Crystal, Space group, Case, Method, Remark, Calculated E_gap [eV], lab value
MgCd3Te2S2, Fmm2, -, evGW@r2SCAN, -, 2.09, -
CuAl₇, P1̄, keeping the AgAl₇ lattice, PBEsol, -, 0.00, -
LiCu3TiTe4, P-43m, +3% biaxial strain in the (111) plane, r²SCAN, -, 1.18, "unstrained LiCu3TiTe4 (P-43m): band gap 1.34 eV (powder, diffuse reflectance)"
InPtAl₅, P4/mmm, -, r2SCAN+rVV10, -, 0.00, -
Zr₂GeSiO₈, I4̄, -, DD-RSH-CAM, -, 7.36, -
Na₃TeF, Pm3̄m, -, r2SCAN+D4, -, 3.13, -
InGa₂PBi₂, I4̄m2, -, HSE06, -, 0.00, -
Sn₂Pb₃SeTe₄, R3m, -, B3LYP, -, 1.21, -
Ca₂N₂F, C2/c, (001) in-plane biaxial strain of +2%, r2SCAN-L, -, 0.00, -
gold(I) cyanide, P6mm, -, sX-LDA, -, 2.16, -
Al2In2PAsSb2, Fmm2, +2% uniaxial strain along [100], TASK, -, 1.28, -
Cu₂SnSSe₂, Cmc2₁, -, LDA, -, 0.00, -
Li2MgZnAs2, P-4m2, 1 + 1 superlattice, GW (G0W0@HSE06), -, 1.99, -
Cs₆H₄IBr, C2/m, -, HLE16, -, 4.21, -
YRh₂NiB, P4/mmm, +2% strain applied along the [100] axis, LAK, -, 0.00, -
SrReF6, R-3, -, HSE06, -, 4.08, -
Mg₂ZnSn₃O₆, Fmm2, -, GW (G0W0@r2SCAN), -, 2.95, -
MgAl2O4 spinel, Fd-3m, "+2% uniaxial strain along [110], other dimensions held", LDA, -, 5.20, -
AlSnSeS, Ima2, -, r²SCAN, -, 0.00, -
CsSbTe₂, R3m, -, GW (G0W0@HSE06), -, 1.40, -
BaHfP₂O₈, P3̄m1, -, r²SCAN, -, 5.11, -
CuNb₃O₈, C2/c, -, PBEsol, -, 0.49, CuNb3O8 (P21/c): band gap 1.3 eV (300 K)
HfZr₂TiN₂, Amm2, -, r2SCAN+SOC, -, 0.00, -
Al₄N₂PSb, Cm, -, HISS+SOC, -, 0.00, -
Mg2STe, R3m, -, DD-r2SCANH, -, 3.05, -
Ca2ZnGa, Fm-3m, -, PBEsol, -, 0.00, -
BaMnSn, P4/nmm, -, rev-vdW-DF2, -, 0.00, -
Ta₇Al, Cmmm, -, HSE06, -, 0.00, -
AuAg₂Zn, C2/m, -, HSE12s, -, 0.00, -
β-tin telluride, -, +3% strain applied along the [110] axis, BEEF-vdW, doubtful: so small a gap may close between the k-points, 0.02, unstrained SnTe (Fm-3m): band gap 0.3 eV (0 K)
ZrS2, C2/m, -, optB88-vdW, -, 0.84, ZrS2 (phase not stated): band gap 1.7 eV (bulk)
PbS2, Pnnm, -, LC-ωPBE, -, 5.49, -